According to r2SCAN+rVV10, Ga2SiS5 [Cmc21] has a formation energy per atom of -0.78 eV atom⁻¹.

At the r²SCAN level, FeCuC [C2/m] shows a formation energy per atom of 0.06 eV atom⁻¹.

At the r²SCAN level, CuGaO3 [R-3] shows a formation energy per atom of -1.28 eV atom⁻¹.

According to r²SCAN, Mg4Si [Pmmm] has a formation energy per atom of -0.05 eV atom⁻¹.

At the r²SCAN level, Tl4TiO4 [C2/m] shows a formation energy per atom of -1.58 eV atom⁻¹.

At the r2SCAN+rVV10 level, Y2MgTe4 [Imma] (spin-restricted) shows a formation energy per atom of -1.45 eV atom⁻¹.

At the r2SCAN+rVV10 level, NbFeNiAs [P21/m] shows a formation energy per atom of -0.41 eV atom⁻¹.

At the r²SCAN level, BaSr2Mn4Hg2As4 [I4/mmm] shows a formation energy per atom of -0.83 eV atom⁻¹.

According to r²SCAN, NdCoGe [P4/nmm] has a formation energy per atom of -0.61 eV atom⁻¹.

At the r2SCAN+rVV10 level, In2AlAsP2 [Cmc21] shows a formation energy per atom of -0.45 eV atom⁻¹.

At the r²SCAN level, ZnAl2SiO6 [Aem2] shows a formation energy per atom of -2.90 eV atom⁻¹.

According to r2SCAN+rVV10, NaRu(OH)6 [R-3] has a formation energy per atom of -1.17 eV atom⁻¹.

According to HSE06, MgCdGe2P4 [P2221] has a formation energy per atom of -0.27 eV atom⁻¹.

According to r²SCAN, Ba2SnO3 [P63] has a formation energy per atom of -2.34 eV atom⁻¹.

At the r2SCAN0 level, parawollastonite (calcium metasilicate) [P21/c] shows a formation energy per atom of -3.33 eV atom⁻¹. In the lab, CaSiO3 (phase not stated) shows a formation enthalpy of -1630 kJ/mol, or -3.379 eV/atom (298 K).

At the r²SCAN level, Li5Cd4In2VS12 [P-4] shows a formation energy per atom of -1.04 eV atom⁻¹.

According to r²SCAN, Ge2N [P21/c] has a formation energy per atom of -0.01 eV atom⁻¹.

According to r2SCAN+rVV10, Bi2RuO5 [P21/c] has a formation energy per atom of -1.25 eV atom⁻¹.

According to r2SCAN+rVV10, InBS3 [C2/c] has a formation energy per atom of -0.53 eV atom⁻¹.

According to r²SCAN, SrPdSc2O6 [P63/mcm] has a formation energy per atom of -2.71 eV atom⁻¹.

According to r²SCAN, Y2CoNi [I41md] has a formation energy per atom of -0.20 eV atom⁻¹.

At the r²SCAN level, cubic lithium antimonide shows a formation energy per atom of -0.73 eV atom⁻¹.

At the r²SCAN level, Ba2Fe3IrAs4 [Ibam] shows a formation energy per atom of -0.69 eV atom⁻¹.

According to r²SCAN, NbCr2P2 [P-3] has a formation energy per atom of -0.24 eV atom⁻¹.

At the r2SCAN+rVV10 level, Tl2ZnSnTe4 [I-42m] shows a formation energy per atom of -0.37 eV atom⁻¹.

According to r²SCAN, magnesium antimonate [P42/mnm] has a formation energy per atom of -1.95 eV atom⁻¹. When MgSb2O6 (P42/mnm) is measured, the formation enthalpy is -1733 kJ/mol (at 298 K, from the Gibbs energy and entropy).

At the r²SCAN level, MnPdGe2 [Pmn21] shows a formation energy per atom of -0.25 eV atom⁻¹.

According to r2SCAN+rVV10, Zr3Se5 [Cc] has a formation energy per atom of -1.59 eV atom⁻¹.

At the r2SCAN+rVV10 level, LaSbTe3 [P21] shows a formation energy per atom of -0.99 eV atom⁻¹.

At the r2SCAN+rVV10 level, BiRuF7 [P21] shows a formation energy per atom of -2.27 eV atom⁻¹.

According to r²SCAN, zirconium nitride [P63/mmc] has a formation energy per atom of -1.95 eV atom⁻¹. In the lab, ZrN (rock-salt, Fm-3m) shows a formation enthalpy of -88 kcal/mol (298 K).

At the r²SCAN level, Y2IrO5 [C2/c] shows a formation energy per atom of -2.71 eV atom⁻¹.